First-principles data

Q: What does hybrid DFT (HSE06) give for Sr3Si2As4 (C2/c)?
A: The calculated direct band gap is 1.54 eV and the bandgap calculated with spin–orbit coupling (SOC) is 1.51 eV.

Task: estimate the hybrid DFT (HSE06) result for CuScSe2 (R3m).
Answer: calculated direct band gap 2.21 eV and bandgap calculated with spin–orbit coupling (SOC) 1.20 eV

As measured, SrNb2O6 (P21/c) has a band gap of 4.18 eV (powder, UV-vis diffuse reflectance absorption edge). As measured, SrNb2O6 (monoclinic, P21/c) has a density of 5.11 g/cm³ (298 K).
Q: What does hybrid DFT (HSE06) give for SrNb2O6 (Pnma)?
A: The calculated direct band gap is 4.48 eV, the ρ is 5.19 g/cm³ and the formation energy ΔE_cp relative to the most competing phases is -31 meV per atom.

Q: What does r²SCAN+U give for SrCu(SeO3)2 (C2/c)?
A: The calculated direct band gap is 2.43 eV.

Task: estimate the hybrid DFT (HSE06) result for In2AlP3 (I-4m2).
Answer: calculated direct band gap 2.16 eV

Q: What does hybrid DFT (HSE06) give for Cu2CdGeSe2S2 (Pmn21)?
A: The calculated direct band gap is 1.19 eV.

Q: What does hybrid DFT (HSE06) give for Mg3MnTe4 (P-4m2)?
A: The calculated direct band gap is 3.28 eV and the bandgap calculated with spin–orbit coupling (SOC) is 3.08 eV.

Task: estimate the DFT (r2SCAN) result for CaHfN2 (R-3m).
Answer: calculated direct band gap 1.66 eV

Q: What does hybrid DFT (HSE06) give for Sr2ZnMoO6 (P21/c)?
A: The calculated direct band gap is 3.85 eV.

Measurements on Zn4B6O12Se (I-43m) find a band gap of 4.42 eV (optical).
Task: estimate the hybrid DFT (HSE06) result for Zn4B6O12Se (I-43m).
Answer: calculated direct band gap 6.20 eV and bandgap calculated with spin–orbit coupling (SOC) 6.14 eV

Experiment gives B6As (R-3m) a smallest direct gap of 3.46 eV (film, room-temperature spectroscopic ellipsometry).
Task: estimate the r²SCAN+rVV10 result for B6As (R-3m).
Answer: calculated direct band gap 2.95 eV

Task: estimate the hybrid DFT (HSE06) result for HfTeO5 (P21/c).
Answer: calculated direct band gap 4.16 eV

In experiments on WO3 (P21/c), the smallest direct gap is 3.5 eV (direct optical gap, photoelectrochemical).
Task: estimate the r²SCAN+U result for monoclinic WO3 (P21/c).
Answer: calculated direct band gap 2.20 eV

Q: What does hybrid DFT (HSE06) give for PdTeCl2 (P-1)?
A: The calculated direct band gap is 1.72 eV.

Task: estimate the hybrid DFT (HSE06) result for CdZn2O3 (Cc).
Answer: calculated direct band gap 1.73 eV, bandgap calculated with spin–orbit coupling (SOC) 1.72 eV, ρ 6.09 g/cm³ and formation energy ΔE_cp relative to the most competing phases 31 meV per atom

Task: estimate the hybrid DFT (HSE06) result for AgBTe2 (I-42d).
Answer: calculated direct band gap 1.89 eV and bandgap calculated with spin–orbit coupling (SOC) 1.71 eV

Task: estimate the hybrid DFT (HSE06) result for CuAu2AsO4 (P1).
Answer: calculated direct band gap 1.78 eV, bandgap calculated with spin–orbit coupling (SOC) 1.49 eV, ρ 7.62 g/cm³ and formation energy ΔE_cp relative to the most competing phases 266 meV per atom

Task: estimate the hybrid DFT (HSE06) result for AgCd2AlTe4 (I-42m).
Answer: calculated direct band gap 1.77 eV, bandgap calculated with spin–orbit coupling (SOC) 1.52 eV, ρ 5.47 g/cm³ and formation energy ΔE_cp relative to the most competing phases 0 meV per atom

In the lab, ZnIn2S4 (hexagonal, P63mc) shows a band gap of 2.5 eV (powder, 300 K, UV-Vis diffuse reflectance).
Task: estimate the r²SCAN+rVV10 result for ZnIn2S4 (R3m).
Answer: calculated direct band gap 0.55 eV

Task: estimate the hybrid DFT (HSE06) result for Cu3Ta7O19 (P63/m).
Answer: calculated direct band gap 2.65 eV

Q: What does hybrid DFT (HSE06) give for MgZr2O5 (Cmcm)?
A: The calculated direct band gap is 6.17 eV.

Measurements on BaTa2O6 (orthorhombic) find a band gap of 4.1 eV. Measurements on BaTa2O6 (tetragonal, P4/mbm) find a band gap of 3.8 eV.
Q: What does hybrid DFT (HSE06) give for BaTa2O6 (P-31m)?
A: The calculated direct band gap is 6.13 eV and the bandgap calculated with spin–orbit coupling (SOC) is 5.92 eV.

Q: What does hybrid DFT (HSE06) give for LiLa2TaO6 (P21/c)?
A: The calculated direct band gap is 5.64 eV.

Q: What does hybrid DFT (HSE06) give for Na2DyCl5 (Pnma) (remark: 4f levels left out)?
A: The calculated direct band gap is 6.08 eV and the bandgap calculated with spin–orbit coupling (SOC) is 6.05 eV.